Compound  Space group  Case  Functional  Remark  Result  experiment
tetragonal ZrMg  P4/mmm  at the lattice parameters of PdMg  PET-OMAD-S (machine-learned potential)  -  elastic constant C11 218.4 GPa; elastic constant C12 165.9 GPa; elastic constant C13 203.7 GPa; elastic constant C33 183.2 GPa; elastic constant C44 126.0 GPa  -
monoclinic La$_2$ScAlO$_6$  C2/m  (100) biaxial strain, ε = +1.5%  LDA  -  volume 11.8 Å³/atom  -
TaMoO4  -  sheet, +1.5% biaxial strain in its plane  PBEsol  -  work function 7.25 eV  -
tetragonal HfZrO$_4$  I4$_1$/a  -  PBE  doubtful  hole mass (harmonic mean over directions) 1.589 m_e  -
WMo3S4Te4  Pm  +3% biaxial strain in the (001) plane  GW (G₀W₀@PBEsol)  -  calculated smallest direct gap 1.321 eV  -
tetragonal CuAl$_3$  P4/mmm  -  EAM (force field)  -  elastic Debye temperature 522.6 K  -
trigonal In$_2$GaP$_2$Sb  P3m1  -  PET-OMAD-S (machine-learned potential)  -  volume 26.4 Å³/atom  -
tetragonal CsInS$_2$  I4/mcm  -  GW (G₀W₀@PBEsol)  -  calculated band gap 3.44 eV  -
hcp V  P6$_3$/mmc  -  PET-OMat-S (machine-learned potential)  -  volume 13.9 Å³/atom  V (Im-3m): volume = 13.82 Å³/atom (diffraction)
orthorhombic NiCu  Pmmn  -  LAK  -  net moment 0.29 μB/atom  -
monoclinic Ga$_3$B$_3$N$_5$As  Cm  +0.8% axial strain in the [100] direction  PBEsol  -  volume 11.2 Å³/atom  -
cubic BaSnO$_3$  Pm$\bar{3}$m  (111) biaxial strain, ε = -1.5%  PET-MAD-S 1.6 (machine-learned potential)  -  energy relative to the unstrained cell 6.663 meV/atom; mean in-plane stress, positive in tension -5.133 GPa  -
hexagonal WMoTe$_4$  P$\bar{6}$m2  -  r²SCAN  doubtful: it includes the strain energy of another functional's geometry  energy of formation -0.21 eV/atom  -
cubic BaTiO3  Pm-3m  -3% biaxial strain in the (001) plane  PBEsol  -  density 6.388 g/cm³; mean distance to the nearest neighbour 2.111 Å; shortest distance from Ba to its first shell of neighbours 2.729 Å; longest distance from Ba to its first shell of neighbours 2.804 Å; strain normal to the (001) plane 2.309 %  unstrained BaTiO3 (cubic, Pm-3m): density = 6.017 g/cm³ (above 393 K)
orthorhombic SnSi$_3$CGe$_3$  Pmm2  (001) biaxial strain, ε = -3.6%  PBEsol  -  density of states within about 0.2 eV of the Fermi level 0.234 states/eV per atom; energy relative to the unstrained cell 23.40 meV/atom; mean in-plane stress, positive in tension -5.601 GPa  -
orthorhombic YInAl$_2$N$_4$  Pmmm  -  PBEsol  -  calculated smallest direct gap 1.206 eV  -
fluorite-type CoSi2  Fm-3m  -2.25% biaxial strain in the (111) plane, other dimensions held  AM05  -  density of states within about 0.2 eV of the Fermi level 0.319 states/eV per atom; mean Fermi velocity 7.824 10⁵ m/s  -
trigonal Cs$_2$TiF$_6$  P$\bar{3}$m1  -  LDA  -  density 4.761 g/cm³; mean distance to the nearest neighbour 2.117 Å; lattice constant a 6.019 Å; lattice constant c 4.753 Å; mean distance from the Ti site to its 6 nearest neighbours 1.865 Å  density = 4.1 g/cm³, a = 6.15, c = 4.96 Å (hexagonal, X-ray diffraction)
hexagonal WSeTe  P6$_3$mc  (0001) biaxial strain, ε = -1.5%  SevenNet-0+D3(BJ) (machine-learned potential)  -  energy relative to the unstrained cell 5.462 meV/atom; mean in-plane stress, positive in tension -2.646 GPa  -
trigonal W$_2$SSe$_3$  P$\bar{3}$m1  P$\bar{3}$m1 atomic arrangement with 5% mixed pairs  SCAN  -  calculated band gap 0.82 eV  -
tetragonal LaYLu$_2$O$_6$  P4/mmm  pressurized to 1.5 GPa  PBE0@PBE  -  calculated smallest direct gap 4.809 eV  -
Ga$_2$SeS  -  2D form, both in-plane lattice constants changed by +3%  PBEsol  doubtful  electron affinity 4.19 eV  -
Mo4Se3Te5  Pm  -  rev-vdW-DF2  -  density of states within about 0.4 eV of the Fermi level 0.337 states/eV per atom  -
rock salt LaSe  Fm$\bar{3}$m  -  rSCAN  -  density of states within about 0.2 eV of the Fermi level 0.570 states/eV per atom; mean Fermi velocity 7.194 10⁵ m/s  -
trigonal Cd$_2$Zn$_2$S$_3$Se  P3m1  -  HSE06+D3(BJ)  -  calculated smallest direct gap 1.863 eV  -
monoclinic MoFeB$_8$  C2/m  -2.25% axial strain in the [010] direction  revPBE  -  density of states within about 0.2 eV of the Fermi level 0.122 states/eV per atom  -
trigonal MoZr$_2$N$_3$  P$\bar{3}$m1  -  PBE  -  density of states within about 0.2 eV of the Fermi level 0.521 states/eV per atom  -
In6Se7  P21/m  at 3 GPa  LDA  -  volume 23.3 Å³/atom  In6Se7 (P21) at ambient pressure: volume = 25.55 Å³/atom (diffraction)
hexagonal AlCu  P$\bar{6}$m2  +1% axial strain in the [1$\bar{1}$00] direction  PBEsol  -  lowest optical phonon at the zone centre (negative if imaginary) 181.5 cm⁻¹  -
tetragonal Pb$_2$GaSbO$_6$  P4/mmm  -  PBE  -  lattice constant a 4.002 Å; lattice constant c 8.137 Å; density 8.944 g/cm³; mean distance to the nearest neighbour 2.133 Å; shortest distance from Ga to its first shell of neighbours 2.001 Å; longest distance from Ga to its first shell of neighbours 2.084 Å  -
rhombohedral Si$_3$C  R3m  pressurized to 20 GPa  r²SCAN  doubtful: it relaxed to a cell whose proportions differ from the given one's by over 8%  volume 12.6 Å³/atom  -
ZrSSe  -  sheet  PBEsol  -  mean distance to the nearest neighbour 2.583 Å; height between the outermost atoms 3.253 Å; lattice constant a 3.688 Å; lattice constant b 19.14 Å; mean distance from the Zr site to its 6 nearest neighbours 2.613 Å  -